Benchmark for PbV2O6 (Pnma)

Formation energy. Calculations give -2.294 eV/atom with r²SCAN. Measurements give -1842 kJ/mol, or -2.121 eV/atom (formation enthalpy, room-temperature solution calorimetry).